Calculated properties

When Zr2TiSnN4Cl4 (space group Fmm2) is calculated with PBE0, the computed largest energy gap near the Fermi level is 3.067 eV and the computed HOMO-LUMO gap is 3.067 eV.
We ran HSE06@PBE on a 2D slab of trigonal HfSn3S8 (space group P-3m1) (1 layer) and found that its computed E_g^dir is 1.905 eV.
When the (11-20) surface of NiAs-type MnSb (space group P63/mmc) (6.1 Å film) is calculated with SevenNet-0 (machine-learned potential), the surface energy is 0.9 J/m^2.
We ran PBE+D3(BJ) on a 2D slab of rhombohedral ScNbPTe2 (space group R3m) (1 layer) and found that its ΔE_f is -0.8 eV/atom.
We ran r²SCAN on hexagonal Zn2Sn3O8 (space group P63mc) and found that its computed largest energy gap near the Fermi level is 2.043 eV and its computed HOMO-LUMO gap is 2.043 eV.
We ran LDA on cubic MnS2 (space group Pa-3) and found that its mean density of states in a window of roughly ±0.4 eV centred on E_F is 0.774 states/eV per atom, its spin polarisation of the electronic states near the Fermi level is -94.45 % and its largest on-site spin moment is 1.083 μ_B. In experiments on MnS2 (pyrite, Pa-3), the ordered moment is 5 μB (for Mn).
When the (100) surface of orthorhombic Co3Ag (space group Pmmn) (6.2 Å film) is calculated with PBE, the work function Φ is 4.8 eV.
We ran r²SCAN on orthorhombic CsK3Ag4Ti2Te8 (space group Amm2) and found that its V/N is 34 Å³/atom.
We ran WC on orthorhombic CoCuGe2 (space group Pmn21) and found that its mean density of states in a window of roughly ±0.2 eV centred on E_F is 0.396 states/eV per atom.
We ran PBE+D3(BJ) on a 2D slab of hexagonal InTe (space group P63/mmc) (2 layers) and found that its energy of cleavage is 0.3 J/m^2.
When the (010) surface of monoclinic TaNbP4 (space group Cm) (6.6 Å film) is calculated with PBE, the work function Φ is 4.5 eV.
When monoclinic TiSiCO6 (space group P2) is calculated with HSE06 (remark: doubtful: it includes the strain energy of another functional's geometry), the TiSi2O6–TiC2O6 mixing energy (C222 endmembers as reference) is -5.243 meV/atom.
When tetragonal IrPd2NiGe2 (space group P-4m2) is calculated with PBE, the lattice parameter along the a axis is 3.729 angstrom and the c-axis lattice parameter is 6.435 angstrom.
We ran PBE+D3(BJ) on the (0001) surface of InGaO3 (space group R-3) (19.1 Å film) (remark: doubtful: it includes the strain energy of another functional's geometry) and found that its surface energy is 1.3 J/m^2.
We ran PBE on tetragonal ZnCdSe2 (space group P-4m2) and found that its highest Gamma-point phonon wavenumber of the calculated cell is 187.8 cm⁻¹ and its CdSe–ZnSe mixing energy (F-43m endmembers as reference) is 13.50 meV/atom.
We ran PBE on the (100) surface of Li3PS2Se2 (space group P-421m) (12.3 Å film) and found that its electron affinity is 4.0 eV.
We ran HSE06@PBE on the (100) surface of orthorhombic MgSiN2 (space group Pna21) (13.2 Å film) and found that its electron affinity is 2.2 eV.
We ran r²SCAN on the (100) surface of tetragonal Cu2CdTiS4 (space group I-42m) (8.2 Å film) and found that its VBM depth below vacuum is 6.3 eV.
When the (110) surface of chalcopyrite CuInSe2 (space group I-42d) (4.2 Å film) is calculated with PBE+D3(BJ), the VBM depth below vacuum is 5.2 eV. In the lab, CuInSe2 (I-42d) shows an ionisation energy of 5.65 eV (single crystal, (011) face, photoelectron spectroscopy).
When Ag3Sn (space group Pmmn) is calculated with LDA, the V/N is 18 Å³/atom. In experiments on it, the volume is 18.49 Å³/atom (diffraction).
When orthorhombic YAlSi (space group Cmcm) is calculated with PET-MAD-S 1.6 (machine-learned potential), the V/N is 20 Å³/atom. Measurements on YAlSi (Cmcm) find a volume of 19.57 Å³/atom (diffraction).
When a neutral Mg vacancy defect (Vac_Mg) (next to 1 Se and 3 Te) in orthorhombic Mg2SeTe (space group Pmn21) (32-atom cell, from the pure elements) is calculated with PBEsol, the E_f is 3.9 eV.
When Mn2Sb (space group P4/nmm) is calculated with PBEsol (remark: not the ground state), the ΔE_f is 0.1 eV/atom. When Mn2Sb (P4/nmm) is measured, the formation enthalpy is -7.8 kcal/mol, or -0.113 eV/atom (298 K).
We ran LDA on a sheet of PbTiCl3I3 (space group P3) (2 layers) and found that its energy of cleavage is 0.1 J/m^2.
When the (110) surface of NaCl-type MgTe (4.2 Å film) is calculated with r²SCAN, the surface energy is 0.4 J/m^2.
We ran MS2 on a 2D slab of Al3In2GaSe6 (remark: doubtful: it includes the strain energy of another functional's geometry) and found that its mixing enthalpy ΔH_mix with respect to In5GaSe6 and Al5GaSe6 in the same 2D structure is -3.146 meV/atom.
When the (001) surface of α-PbO2-type SnO2 (5.3 Å film) is calculated with MACE-MPA-0 (machine-learned potential), the surface energy is 1.2 J/m^2.
When a 2D slab of monoclinic As2Te3 (space group C2/m) (3 layers) is calculated with r2SCAN+D3(BJ)-ATM, the electron affinity is 4.2 eV.
When the (010) surface of SnSi3CGe3 (space group Cm) (3.8 Å film) is calculated with PBE, the VBM depth below vacuum is 5.0 eV.
When a N substitutional on O (N_O) (6-fold site) in orthorhombic La2CuO4 (space group Cmce) (6.25% N) is calculated with r²SCAN, the lattice parameter along the a axis is 5.317 angstrom, the lattice constant b is 13.19 angstrom, the c-axis lattice parameter is 5.390 angstrom, the mean dopant–neighbour distance over the 2 closest atoms is 1.873 angstrom and the relative change in volume per atom is -0.839 %.
We ran LDA on a 2D slab of monoclinic Zr2WTiSe8 (space group C2/m) (2 layers) (remark: doubtful) and found that its mean density of states in a window of roughly ±0.2 eV centred on E_F is 0.477 states/eV per atom.
When Sb4S3Te3 (space group C2/m) is calculated with PBEsol, the V/N is 28 Å³/atom.